| crystal | space group | experimental value | functional | remark | highest Γ-point phonon frequency [cm⁻¹] |
|---|---|---|---|---|---|
| As1 Ga4 P2 Sb1 | R3m, no. 160 | - | MACE-MPA-0 (machine-learned potential) | without LO-TO splitting | 353 |
| Cl2 Y1 Zr1 | R3m, no. 160 | - | PBE+D3(BJ) | without LO-TO splitting | 303 |
| Cd1 Hg1 S5 Zn3 | R3m, no. 160 | - | DFT (PBEsol) | without LO-TO splitting | 340 |
| MgGeO3 | C2/m | MgGeO3 (R-3): highest zone-centre phonon 719 cm⁻¹ (powder, 293 K, Raman spectroscopy) | MACE-MPA-0 (machine-learned potential) | without LO-TO splitting | 736 |
| Ga2 In1 Sb3 | Imm2, no. 44 | - | PET-MAD-S 1.6+D3(BJ) (machine-learned potential) | without LO-TO splitting | 218 |
| ordered W0.75Mo0.25Si2 | Cmmm, no. 65 | - | DFT (PBEsol) | without LO-TO splitting | 444 |
| Co1 Fe2 Pd1 | P4/mmm, no. 123 | - | SevenNet-l3i5 (machine-learned potential) | doubtful: it relaxed to a cell whose proportions differ from the given one's by over 8%; without LO-TO splitting | 217 |
| Bi3SbS3Te3 | Cm | - | PET-OMat-S (machine-learned potential) | without LO-TO splitting | 228 |
| As2 S1 Te2 | C2/m, no. 12 | - | PET-OMat-S+D3(BJ) (machine-learned potential) | doubtful: it relaxed to a cell whose proportions differ from the given one's by over 8%; without LO-TO splitting | 254 |
| As2 Pb1 Si1 | R3m, no. 160 | - | PBE+D3(BJ) | without LO-TO splitting | 438 |
| Hf1 N3 Zr2 | P-3m1, no. 164 | - | PET-OMat-S (machine-learned potential) | without LO-TO splitting | 508 |
| Nb1 O4 V1 | Pmma, no. 51 | - | CHGNet 0.3.0 (machine-learned potential) | doubtful: it relaxed to a cell whose proportions differ from the given one's by over 8%; without LO-TO splitting | 775 |
| CoNiB | Ima2 | - | SevenNet-l3i5 (machine-learned potential) | without LO-TO splitting | 531 |
| Al2 Ga2 In1 P5 | R3m, no. 160 | - | PET-OMat-S+D3(BJ) (machine-learned potential) | without LO-TO splitting | 469 |
| Li4PCl | R-3m | - | MACE-MPA-0+D3(BJ) (machine-learned potential) | without LO-TO splitting | 468 |
| Ba1 Cl1 Sb1 | Cc, no. 9 | - | DFT (PBE) | without LO-TO splitting | 117 |